Computed values

As measured, CuGaO2 (rhombohedral delafossite, R-3m) has a highest zone-centre phonon of 729 cm⁻¹ (Raman spectroscopy).
Task: estimate the PBE+D3(BJ) result for copper gallium oxide in #99 (remark: without LO-TO splitting).
Answer: highest-frequency Γ mode without LO–TO splitting 518 cm-1

Experimentally, GaAs (F-43m) at ambient pressure has a highest zone-centre phonon of 269 cm⁻¹ (far-infrared ellipsometry).
Task: estimate the optB88-vdW result for gallium arsenide in #107 (at 1.5 GPa) (remark: without LO-TO splitting).
Answer: highest-frequency Γ mode without LO–TO splitting 215 cm-1

Q: What does GGA-PBE give for FeAl in Pm-3m (-1.2% biaxial strain in the (001) plane) (remark: without LO-TO splitting)?
A: The highest-frequency Γ mode without LO–TO splitting is 356 cm-1.

Q: What does MACE-MPA-0 (machine-learned potential) give for ScIn3O6 in #8 (remark: without LO-TO splitting)?
A: The highest-frequency Γ mode without LO–TO splitting is 613 cm-1.

Task: estimate the GGA-PBEsol result for 1T-palladium ditelluride (at 8 GPa) (remark: without LO-TO splitting).
Answer: highest-frequency Γ mode without LO–TO splitting 210 cm-1

In experiments on ZnSe (zinc blende, F-43m), the highest zone-centre phonon is 205 cm⁻¹ (powder, 300 K, Raman scattering).
Task: estimate the DFT-LDA result for wurtzite zinc selenide (remark: without LO-TO splitting).
Answer: highest-frequency Γ mode without LO–TO splitting 231 cm-1

Q: What does PET-OMat-S (machine-learned potential) give for K2GeBr6 in Fm-3m (remark: without LO-TO splitting)?
A: The highest-frequency Γ mode without LO–TO splitting is 212 cm-1.

Task: estimate the EAM (force field) result for TiNi2Al in Fm-3m (remark: without LO-TO splitting).
Answer: highest-frequency Γ mode without LO–TO splitting 261 cm-1

Task: estimate the GGA-PBEsol result for a freestanding sheet of zirconium diselenide (remark: without LO-TO splitting).
Answer: highest-frequency Γ mode without LO–TO splitting 257 cm-1

Measurements on unstrained ZnS (F-43m) find a highest zone-centre phonon of 277.5 cm⁻¹ (16 K, Raman scattering).
Q: What does GGA-PBE give for 4H-ZnS in P63mc (+3.6% biaxial strain in the (0001) plane, other dimensions held) (remark: without LO-TO splitting)?
A: The highest-frequency Γ mode without LO–TO splitting is 305 cm-1.

Task: estimate the PET-MAD-S 1.6 (machine-learned potential) result for Ga2AlAs2Sb in #119 (+1% biaxial strain in the (001) plane, other dimensions held) (remark: without LO-TO splitting).
Answer: highest-frequency Γ mode without LO–TO splitting 353 cm-1

Task: estimate the PET-OMat-S+D3(BJ) (machine-learned potential) result for Na2HCl in #166 (+1% biaxial strain in the (10-10) plane) (remark: without LO-TO splitting).
Answer: highest-frequency Γ mode without LO–TO splitting 683 cm-1